PtCuO2 (space group Pmmm); DFT (r2SCAN); shear modulus G: 30 GPa; Young's modulus E: 85 GPa
Hg7Pd3 (space group Im-3m); DFT (r2SCAN); shear modulus G: 8 GPa; Young's modulus E: 22 GPa
Mg2Ti3Pt23 (space group R-3m); DFT (r2SCAN); shear modulus G: 90 GPa; Young's modulus E: 241 GPa
Bi6CdO20P4 (space group P-1); DFT (r2SCAN); shear modulus G: 38 GPa; Young's modulus E: 96 GPa
Pd3Fe7 (space group C2/m); DFT (r2SCAN); shear modulus G: 46 GPa; Young's modulus E: 127 GPa; vs expt.: Pd3Fe7 (alloy, Fm-3m): Young's modulus = 72 GPa (295 K, vibrating reed)
Ti4C3N (space group Pm-3m); DFT (PBEsol); shear modulus G: 208 GPa; Young's modulus E: 500 GPa
Cu2TlSe2 (space group I4/mmm); DFT (r2SCAN); shear modulus G: 18 GPa; Young's modulus E: 46 GPa
Si2B2O7 (space group P2_1/c); DFT (r2SCAN); shear modulus G: 207 GPa; Young's modulus E: 496 GPa
SnZnLi2Se4 (space group I-4); r²SCAN+rVV10; shear modulus G: 16 GPa; Young's modulus E: 43 GPa
LaAl3SiC4 (space group I4/m); DFT (r2SCAN); shear modulus G: 118 GPa; Young's modulus E: 286 GPa
InCuPt2Hf3Ge2 (space group P3m1); DFT (r2SCAN); shear modulus G: 68 GPa; Young's modulus E: 177 GPa
ScLiC (space group F-43m); DFT (r2SCAN); shear modulus G: 70 GPa; Young's modulus E: 173 GPa
Ni2IrPt2 (space group P2/m); DFT (r2SCAN); shear modulus G: 116 GPa; Young's modulus E: 303 GPa
VZnMgBiO6 (space group P2_1/m); DFT (r2SCAN); shear modulus G: 40 GPa; Young's modulus E: 105 GPa
aluminium oxide (Al2O3) (space group P-1); DFT (r2SCAN); shear modulus G: 117 GPa; Young's modulus E: 293 GPa; vs expt.: Al2O3 (R-3c): shear modulus = 163.1 GPa; Al2O3 (α, R-3c): Young's modulus = 380 GPa
scheelite-type lutetium vanadate (space group I4_1/a); DFT (PBEsol); shear modulus G: 62 GPa; Young's modulus E: 165 GPa